DFT results

Task: estimate the r2SCAN result for tetragonal Tb$_{2}$MgGe$_{2}$ [P4/mbm, tetragonal].
Answer: shear modulus μ 61 GPa and tensile modulus 146 GPa

Task: estimate the r²SCAN0 result for triclinic Cs$_{2}$KBa$_{2}$W$_{2}$O$_{8}$(AsO$_{4}$) [P$\bar{1}$, triclinic].
Answer: formation energy from the elements -2.4 eV/atom

Task: estimate the r2SCAN result for orthorhombic Ti$_{3}$BeB$_{5}$ [Cmcm, orthorhombic].
Answer: minimum over directions of the r2SCAN phonon-limited resistivity ρ at 300 K 7.36 uOhm cm

Task: estimate the strained cells' levels (r²SCAN, without spin-orbit coupling) result for orthorhombic CsInSb$_{2}$As$_{2}$ [C222$_{1}$, orthorhombic] (temperature: 600, bands: hse06, carriers: electrons, doping: 19).
Answer: electron deformation potential 1.4 eV

Task: estimate the r²SCAN with the gap of HSE06, with independent particles result for trigonal YIrH$_{6}$ [P3$_{2}$21, trigonal].
Answer: extinction coefficient k of the film at 193 nm 1.47 and real part of the film's complex refractive index at 193 nm 2.39

Q: What does r2SCAN give for rhombohedral ZnSc$_{8}$Hf$_{6}$N$_{15}$ [R3m, rhombohedral]?
A: The difference in reflectivity between polarization directions at a wavelength of 633 nm is 14 points and the a* minus b* in the CIE L*a*b* colour space is 60.

Q: What does HSE06 give for orthorhombic V$_{2}$O$_{5}$ [Ama2, orthorhombic]?
A: The calculated minimum direct band gap is 2.65 eV, the crystal density is 2.39 g cm⁻³ and the formation energy with respect to competing phases is -38 meV/atom.
Experimentally, V2O5 (Pmmn) has a smallest direct gap of 2.3 eV (powder, diffuse reflectance). Experimentally, V2O5 (shcherbinaite, Pmmn) has a density of 3.36 g/cm³ (synthetic).

Q: What does r²SCAN+D4 give for orthorhombic GeSiTe [Cmcm, orthorhombic]?
A: The crystal density is 4.69 g cm⁻³, the formation energy with respect to competing phases is 54 meV/atom and the total density of states (TDOS) at E$_{F}$ is 0.05 per eV per atom.